Simulation summary

HgZnSiSe₄ (I4̄); PBEsol; effective mass of electrons 0.13 m_0
W4GeSi7 (Imm2); PBEsol; N(E) within ~0.4 eV of EF 0.143 states/eV per atom
MnWSi2 (Amm2); PBEsol; heat of formation -0.13 eV/atom
NiVPt (P4/mmm), (2,2) superlattice; MACE-MPA-0 (machine-learned potential); heat of formation 0.19 eV/atom
ordered Al₀.₅Ga₀.₅P (P4̄m2), (2,2) superlattice; GFN1-xTB (tight binding); mean atomic volume 22.0 Å³/atom
gold (I4/mmm); PBE; mean atomic volume 18.4 Å³/atom [lab value: Au (Fm-3m): volume = 16.88 Å³/atom (293 K, diffraction)]
Ti2TaNbCu2Ru2 (Pmmm), 1 + 1 superlattice; r2SCAN; mean atomic volume 15.0 Å³/atom
CdHgZn2S2Se2 (P3m1), 2 + 2 superlattice; PBEsol; heat of formation -0.54 eV/atom